Formula & Symmetry & Case & Theory & Remark & Volume [Å³/atom] & lab value \\
\hline
Ag & Fm-3m & +1.5% biaxial strain in the (001) plane & r2SCAN meta-GGA & doubtful: the k-mesh, or the interpolation on it, may be too coarse & 17.4 & unstrained Ag (Fm-3m): volume = 16.87 Å³/atom (diffraction) \\